Compound  Symmetry  Case  experimental value  Method  Remark  Result
Bi$_4$P$_3$Cl$_3$  C2/m, No. 12  -0.75% isotropic strain within the (001) plane  -  PBE+D3(BJ)  -  longest P bond length in the first coordination shell 2.862 Å; ε$_⊥$ (normal to the (001) plane) 0.749 %
Nb$_2$CSn MAX phase  -  -  -  PBEsol  -  volume 15 Å^3/atom
Mn$_6$IrPt  P$\bar{6}$m2, No. 187  -  -  MACE-MPA-0 (machine-learned potential)  -  modulus of rigidity (Hill average) 95.92 GPa; Young's modulus E in the Hill approximation 219.4 GPa; stiffness matrix element C11 283.9 GPa; stiffness matrix element C12 52.35 GPa; stiffness matrix element C13 0.15 GPa; stiffness matrix element C33 257.1 GPa
berthierite (FeSb$_2$S$_4$)  -  +2.4% isotropic strain within the (001) plane  -  r2SCAN  -  strain energy 7.860 meV per atom; average in-plane normal stress (+ tensile, − compressive) 2.530 GPa
InAuO  Cmme, No. 67  -  -  SevenNet-l3i5 (machine-learned potential)  doubtful: it relaxed to a cell whose proportions differ from the given one's by over 8%  volume 19 Å^3/atom
C5Si  P3m1  -1.5% biaxial strain in the (0001) plane  -  Tersoff (force field)  -  strain energy 47.83 meV per atom; average in-plane normal stress (+ tensile, − compressive) -48.03 GPa
RhMn  P4/mmm  -  a = 2.779, c = 3.56 Å (diffraction)  LDA  not the ground state  crystal density 11.07 g/cc; average nearest-neighbour interatomic distance 2.551 Å; unit-cell parameter a 2.572 Å; lattice parameter c 3.579 Å; average Mn-site bond length (14 nearest neighbors) 2.704 Å
AuLi$_2$AsO$_4$  P$\bar{4}$2m, No. 111  -  -  PBE  doubtful: it includes the strain energy of another functional's geometry  formation energy per atom -1.2 eV per atom
WMoN$_2$  P$\bar{3}$m1, No. 164  +2% isotropic strain within the (0001) plane  -  PET-OMat-S (machine-learned potential)  -  strain energy 15.96 meV per atom; average in-plane normal stress (+ tensile, − compressive) 12.01 GPa
CdHg$_5$Se$_6$  Pm, No. 6  -  -  PBE  -  volume 31 Å^3/atom
LaLuO$_3$  P$\bar{3}$m1, No. 164  -  LaLuO3 (Pnma): optical gap 5.6 eV (at an unstated temperature, on a single crystal)  AM05  -  computed band gap 3.1 eV
Co$_3$Pd  P$\bar{3}$m1, No. 164  -  -  PBE  -  net magnetic moment μ 1.3 μB/atom
InGaO$_3$ II  -  -  -  PW91  -  wavenumber of the lowest-lying optical phonon at the Brillouin zone centre (negative if imaginary) 87.19 cm-1
CaCdZn$_{10}$  P6/mmm, No. 191  uniaxial ε_[11$\bar{2}$0] = +3.6%, ε$_⊥$ = 0  -  LDA  -  average DOS within approximately ±0.4 eV of the Fermi level 0.350 states/eV per atom
LiBiO2  P63/mmc  -  -  PBE  -  average electron effective mass 0.41 m_e
Ba2TiSnO6  P4/mmm  -  -  HSE06  -  computed band gap 3.0 eV
In3GaSe2S2  P3m1  -3% biaxial strain in the (0001) plane, other dimensions held  -  PBEsol+D3(BJ)  -  harmonic average of the effective mass of holes over crystal directions 0.252 m_e
Tl$_2$ClI  -  2D form, +1.5% in-plane biaxial strain  -  PET-OMAD-S (machine-learned potential)  -  wavenumber of the lowest-lying optical phonon at the Brillouin zone centre (negative if imaginary) -39.42 cm-1
HfPtSe$_2$Te$_2$  P2/m, No. 10  -  -  PBE  doubtful  average DOS within approximately ±0.2 eV of the Fermi level 0.271 states/eV per atom
In$_5$AlN$_6$  Cm, No. 8  -  -  PBE  -  crystal density 6.290 g/cc; average nearest-neighbour interatomic distance 2.084 Å; unit-cell parameter a 12.89 Å; b-axis lattice constant 3.494 Å; lattice parameter c 8.307 Å; β (conventional cell) 104.9 degrees
ThHg$_2$  P6$_3$/mmc, No. 194  -1.2% isotropic strain within the (10$\bar{1}$0) plane  -  PBEsol  -  wavenumber of the lowest-lying optical phonon at the Brillouin zone centre (negative if imaginary) 57.53 cm-1
CoCl$_2$  -  2D form, +1.2% in-plane biaxial strain  -  LDA  -  highest spin magnetic moment among all atomic sites 2.408 Bohr magnetons; strain energy 1.918 meV per atom; average in-plane stress (tensile positive) 0.781 N/m
Na3Ni3MnO8  R-3m  -  -  PBE+U  -  unit-cell parameter a 5.915 Å; lattice parameter c 16.37 Å
Mg$_2$SSe  Pmn2$_1$, No. 31  -  -  PET-MAD-S 1.6 (machine-learned potential)  -  volume 24 Å^3/atom
NbN  Fm$\bar{3}$m, No. 225  -  bulk modulus 348 GPa  LDA  -  bulk elastic modulus 346 GPa
delta′-Ti$_2$N  -  -2% isotropic strain within the (100) plane  unstrained Ti2N (P42/mnm): density 4.91 g/cm³ (X-ray density); unstrained Ti2N (δ, I41/amd): a = 4.149, c = 8.786 Å  PBEsol  -  lattice parameter c 8.599 Å; crystal density 5.064 g/cc; average nearest-neighbour interatomic distance 2.012 Å; minimum first-shell coordination distance d$_{min}$ of Ti 2.011 Å; longest Ti bond length in the first coordination shell 2.083 Å; ε$_⊥$ (normal to the (100) plane) 1.208 %
Sn$_2$SSe  P4/mmm, No. 123  -  -  optB88-vdW  -  formation energy per atom -0.5 eV per atom
Ni$_2$AuSn  Fm$\bar{3}$m, No. 225  -  -  LDA  -  wavenumber of the lowest-lying optical phonon at the Brillouin zone centre (negative if imaginary) 139.6 cm-1
Ga$_2$AlN$_3$  P3m1, No. 156  biaxially strained by +2.4% in the (10$\bar{1}$0) plane, cell otherwise fixed  Ga2AlN3 (alloy, P63mc): band gap 4.09 eV (film, photoluminescence peak)  LDA  -  computed band gap 1.9 eV
matlockite-type BaFCl  P4/nmm  -  volume 23.56 Å³/atom (diffraction)  MACE-MPA-0 (machine-learned potential)  -  volume 24 Å^3/atom
Li2CdSiSe4  I-4  -  -  PBE+D4  -  volume 24 Å^3/atom
Ba$_2$ZrTiO$_6$  P4mm, No. 99  -  -  HSE06  -  computed smallest direct gap 3.958 eV